revPBE run on Sc3BiO6 in R3 (remark: doubtful: it includes the strain energy of another functional's geometry) finished: ΔHf = -2.73 eV atom⁻¹
DFT (LDA) run on Sc2AlP3 in P-6m2, on the lattice of Sc2AlAs3 finished: calculated energy band gap = 0.00 eV
r²SCAN+rVV10 run on BiTeBr in P6_3mc, on the lattice of BiTeCl finished: calculated lowest direct band-gap energy E_dir = 1.247 eV [expt.: unstrained BiTeBr (P3m1): smallest direct gap = 0.5 eV (295 K, absorption edge)]
DFT-PBEsol run on monoclinic ZrO2 in P21/c, at 12 GPa finished: V/N = 10.8 A^3/atom [expt.: ZrO2 (P21/c) at ambient pressure: volume = 11.72 Å³/atom (diffraction)]
PET-OMat-S (machine-learned potential) run on Hf3NbN4 in R-3m finished: V/N = 11.5 A^3/atom
DFT-PBE run on Tl3Mg in P6_3/mmc, -1.5% uniaxial strain along [11-20] finished: E_strained − E_unstrained = 1.083 meV per atom, uniaxial stress (+ tensile, − compressive) = -0.195 GPa
DFT-PBE run on Ga6AsN5 in P31m, -0.8% biaxial strain in the (0001) plane finished: mh* (harmonic average over directions) = 0.317 m_0, E_strained − E_unstrained = 1.846 meV per atom, average in-plane normal stress (+ tensile, − compressive) = -2.625 GPa
SevenNet-0+D3(BJ) (machine-learned potential) run on InScO3 in C2/m finished: G_Hill = 35.17 GPa, Hill-averaged Young's modulus = 97.17 GPa
HSEsol run on double perovskite Ba2FeMoO6 in Fm-3m finished: largest local spin magnetic moment μ_spin = 3.907 μ_B [expt.: ordered moment = 4.1 μB (for Fe, give or take 0.1, at 10 K, by neutron diffraction, on a powder)]
GFN1-xTB (tight binding) run on ordered In0.5Ga1.5O3 in Cm, +1.5% uniaxial strain along [010] finished: E_strained − E_unstrained = 1.531 meV per atom, uniaxial stress (+ tensile, − compressive) = 2.721 GPa
DFT-PBEsol run on TaNb2V3N6 in Pm, -1% uniaxial strain along [010] finished: DOS within ~0.4 eV of EF = 0.175 states/eV per atom, E_strained − E_unstrained = 1.636 meV per atom, uniaxial stress (+ tensile, − compressive) = -5.360 GPa
PBE+U run on LiFe2P2O8 in Cm finished: V/N = 10.8 A^3/atom